Simulation summary

* bcc Fe: BLYP cell volume per atom 11.9 Å3/atom [expt.: volume 11.70 Å³/atom (8 K, diffraction)]
* cubic spinel Ga2ZnO4: r2SCAN0 isotropic modulus of rigidity 94.5 GPa, orientation-averaged Young's modulus 247 GPa, isotropic Poisson ratio ν 0.308, stiffness matrix element C11 294 GPa, stiffness matrix element C12 174 GPa, stiffness matrix element C13 174 GPa [expt.: Young's modulus 227 GPa (polycrystal)]
* cryolite-type YK3F6 (P21/c): r2SCAN+rVV10 (remark: without LO-TO splitting) highest optical phonon frequency at Γ 470 1/cm
* epsilon-CoSi: optB88-vdW cell volume per atom 10.9 Å3/atom